## hexagonal B4 Nb1 Ti1 (space group #191)
PET-MAD-S 1.6 (machine-learned potential) results
V/N: 8.9 Å3/atom

## tetragonal As2 B3 Sb1 (space group #119), -2% biaxial strain in the (001) plane
DFT (r2SCAN) results
lattice parameter along the a axis: 3.425 Å
lattice parameter c: 15.03 Å
mass density: 5.729 g/cm^3
average nearest-neighbor distance ⟨d$_{NN}$⟩: 2.098 Å
distance from arsenic to the closest atom in its first coordination shell: 2.073 Å
longest As bond length in the first coordination shell: 2.086 Å

## orthorhombic Be3 Mg2 S4 Se1 (space group #44)
DD-r²SCANH results
calculated lowest direct band-gap energy E$_{dir}$: 4.401 eV

## triclinic Cd1 Mg2 S2 Se4 Zn3 (space group #1), -4.5% biaxial strain in the (100) plane, other dimensions held
PET-OMat-S (machine-learned potential) results
lowest zone-center optical phonon frequency (negative if imaginary): 40.82 cm^-1

## CdInSbSe (space group R3m)
hybrid DFT (HSE06) results
calculated lowest direct band-gap energy E$_{dir}$: 0.417 eV

## Cd2SeTe (space group R3m), -2% uniaxial strain along [0001]
bond-order (force field) results
strain energy: 2.101 meV/atom
uniaxial tensile stress (negative in compression): -1.001 GPa

## rhombohedral Al1 Ga1 O3 (space group #160), at 0.5 GPa
HSE06+D3(BJ) results
calculated lowest direct band-gap energy E$_{dir}$: 3.656 eV
experiment: Al1 Ga1 O3 (alloy, R-3c): band gap = 6.45 eV (film, XPS energy-loss onset)

## Ba2AlGa3O8 (space group P1)
MACE-MPA-0 (machine-learned potential) results
formation energy per atom: -2.58 eV/atom

## tetragonal Nb3 W5 (space group #119)
rev-vdW-DF2 results
near-Fermi-level density of states (DOS, window half-width ≈ 0.2 eV): 0.460 states/eV per atom

## monoclinic Ge2 Hf1 O8 Zr1 (space group #8), at 15 GPa
DFT (r2SCAN) results
lattice parameter along the a axis: 10.44 Å
unit-cell edge length b: 3.752 Å
lattice parameter c: 7.493 Å
mass density: 6.584 g/cm^3
average nearest-neighbor distance ⟨d$_{NN}$⟩: 1.868 Å
distance from oxygen to the closest atom in its first coordination shell: 1.817 Å

## Mn2Fe2HfZrSi4 (space group C222), +5.4% shear strain between [010] and [001]
SevenNet-0 (machine-learned potential) results
remark: doubtful: it relaxed to a cell whose proportions differ from the given one's by over 8%
strain energy: 7.803 meV/atom
stress in shear: 3.345 GPa

## trigonal C6 Hf1 Ta5 (space group #164)
DFT (r2SCAN) results
bulk resistivity at room temperature: 26.1 μΩ cm

## tetragonal Al2 As2 In1 P1 (space group #119), -2% uniaxial strain along [110]
WC results
calculated bandgap: 1.07 eV

## tetragonal La1 Nb2 O8 Y1 (space group #82)
DFT (r2SCAN) results
remark: doubtful: the cell and its end members may not have kept one structure
enthalpy of mixing ΔH$_{mix}$ from the I41/a end members YNbO$_4$ and LaNbO$_4$: 13.64 meV/atom

## CuGa2AsS2 (space group I-4m2), +1% uniaxial strain along [100]
HISS results
calculated bandgap: 1.64 eV

## WSe3 (space group Pm-3m), +0.8% biaxial strain in the (001) plane
DFT (PBEsol) results
remark: doubtful: the k-mesh, or the interpolation on it, may be too coarse; without LO-TO splitting
top zone-centre optical mode: 249 cm^-1